First-principles data

rhombohedral Ag3Sn4 intermetallic (#166)
functional: vdW-DF2
remark: doubtful: the k-mesh, or the interpolation on it, may be too coarse
density of states within about 0.2 eV of the Fermi energy: 0.420 states/eV per atom

NiAl2 (Fm-3m), on the lattice of PdAl2
functional: r²SCAN
density of states within about 0.2 eV of the Fermi energy: 0.461 states/eV per atom
mean carrier speed at the Fermi energy: 8.817 10⁵ m/s
maximum spin magnetic moment on a single atom: 0.000 μ_B
Poisson's ratio ν_H in the Hill approximation: 0.219
longitudinal sound speed in the polycrystalline material: 5.817 km/s
aggregate shear-wave velocity V_S: 3.489 km/s

AuCu3-type TmIn3
functional: SevenNet-l3i5 (machine-learned potential)
formation energy per atom: -0.38 eV per atom

monoclinic La4Zn4Al3In intermetallic (#6)
functional: GGA-PBEsol
density of states within about 0.4 eV of the Fermi energy: 0.619 states/eV per atom

epsilon-Bi2O3, ε_[100] = +1%, uniaxial
functional: SevenNet-0+D3(BJ) (machine-learned potential)
average volume per atom: 17.3 Å3/atom
experiment: unstrained Bi2O3 (Pccn): volume = 17.62 Å³/atom (293 K, diffraction)

monoclinic Hf5Ir intermetallic (#12)
functional: r²SCAN+D3(BJ)-ATM+SOC
calculated band gap: 0.00 eV

monoclinic Pb4Zn4Se2Te3S3 (#6)
functional: GGA-PBEsol
formation energy per atom: -0.38 eV per atom

Na4ZnP2 (R-3m)
functional: r²SCAN
average volume per atom: 24.6 Å3/atom

orthorhombic CePtIn2 intermetallic (#63)
functional: r²SCAN
remark: doubtful: it includes the strain energy of another functional's geometry
formation energy per atom: -0.80 eV per atom

monoclinic CaPdGa intermetallic (#14), +2% isotropic strain within the (100) plane
functional: PET-OMat-S (machine-learned potential)
energy relative to the unstrained structure: 3.382 meV/atom
average of the two in-plane principal stresses (tension taken as positive): 1.216 GPa

rhombohedral CrAlF6 (chromium aluminum fluoride) (#148)
functional: WC
formation energy per atom: -3.05 eV per atom

Sc3O (P6322), +0.5% biaxial strain in the (0001) plane
functional: v2-sregTM
density of states within about 0.2 eV of the Fermi energy: 1.378 states/eV per atom

TiNb2MoO6 (R3)
functional: GGA-PBEsol
formation energy per atom: -2.35 eV per atom

Ba2SnO4 (Fddd)
functional: GGA-PBEsol
calculated band gap: 2.62 eV

cubic NbSb (niobium antimonide) (#198)
functional: GGA-PBEsol
average volume per atom: 19.6 Å3/atom

tetragonal Mg3Sn2ZnO6 (magnesium tin zinc oxide) (#99), pressure: 1.5 GPa
functional: r²SCAN+D3(BJ)
CBM effective mass: 0.32 m_0

monoclinic LiFeBr2I2 (#5)
functional: GGA-PBEsol
maximum spin magnetic moment on a single atom: 3.568 μ_B

simple cubic Si
functional: GFN1-xTB (tight binding)
density of states within about 0.2 eV of the Fermi energy: 0.636 states/eV per atom
mean carrier speed at the Fermi energy: 8.112 10⁵ m/s

tetragonal Ir8Ge (iridium germanide) (#139), +1% isotropic strain within the (110) plane
functional: GGA-PBEsol
average volume per atom: 14.3 Å3/atom

orthorhombic Ti2CuAl intermetallic (#47)
functional: optB88-vdW
average volume per atom: 15.2 Å3/atom

trigonal SnGeO3 (#162)
functional: r²SCAN+rVV10
median of the optical transition energies: 6.448 eV

orthorhombic Ag2HgGeTe4 (#31)
functional: r²SCAN
average volume per atom: 32.2 Å3/atom

trigonal InSbSSe2 (#156), ε_[11-20] = -0.5%, uniaxial
functional: r²SCAN+D3(BJ)
CBM effective mass: 0.18 m_0

orthorhombic TiRuNi3Al3 intermetallic (#38)
functional: MACE-MPA-0 (machine-learned potential)
average volume per atom: 12.9 Å3/atom